Simulation summary

In₃AlN₂As₂ in Pmm2; PBEsol; calculated E_g: 0.00 eV
Mg₂Zn₂SSe₂Te in Amm2; r2SCAN; optical absorption threshold at 10 per micron: 3.475 eV; reflectance at 589 nm: 18.75 %; RI at 589 nm: 2.526; extinction coefficient k at 589 nm: 0.046; RI at 193 nm: 2.089; extinction coefficient k at 193 nm: 1.921
Li₃NbS₂Se₂ in Cc, Cc ordering, 67% unlike pairs; r2SCAN; formation energy: -1.26 eV/atom
Zn₂In₂GaGe in P1; r2SCAN; formation energy: 0.11 eV/atom
Mn2AlAu in P4/mmm; RPA@PBEsol (remark: doubtful: it includes the strain energy of another functional's geometry); formation energy: -0.21 eV/atom
PtNi2Ga in I-4m2; MS-PBEl; formation energy: -0.39 eV/atom
Co₂B (dicobalt boride) in I4/mcm, +1.2% isotropic strain within the (001) plane; LDA; magnetic moment per atom: 0.50 μB per atom [lab value: Co2B (I4/mcm): net moment 0.54 μB/atom (at a low temperature, by magnetometry, on a single crystal)]
C7H8O2Te in P-1, at 2 GPa; LDA; harmonic mean of the directional hole effective masses: 1.584 m_e
Sr₅Ag in P4/mmm, -1% isotropic strain within the (100) plane; r2SCAN; unit cell dimension c: 16.52 angstrom; ρ: 3.303 g cm⁻³; average nearest-neighbor distance: 3.734 angstrom; shortest Sr–neighbor distance in the first coordination shell: 3.418 angstrom; longest center-to-vertex distance in the Sr coordination polyhedron: 4.324 angstrom; out-of-plane strain normal to (100): 0.348 %
Cr₆FePt₅ in Immm, lattice parameters set to Cr₆FeCo₅ values; PBEsol (remark: doubtful: a control may not isolate what it is meant to, or may not be quite as described); magnetic moment per atom: 0.04 μB per atom
TaSn2S2Se4 in Cm; rVV10; bulk elastic modulus: 32 GPa
Au₆In₅Bi in R32; HSE12; mean atomic volume: 22.9 Å^3/atom
Y₄Zn₃Ga in R3̄m, uniaxial strain ε = +2.4% along [11̄00]; PET-OMat-S (machine-learned potential); strain-induced change in total energy: 3.568 meV/atom; uniaxial stress (+ tensile, − compressive): 2.037 GPa
Mg2PN3 in Cmc21; LDA; calculated direct band gap: 4.366 eV
Sc₅RuPd₄ in P4/mmm; SevenNet-l3i5 (machine-learned potential); lowest zone-centre optic mode frequency (negative when imaginary): 38.59 cm^-1
CS2 in Pnma, at 1 GPa; HSE06+D3; mean atomic volume: 25.2 Å^3/atom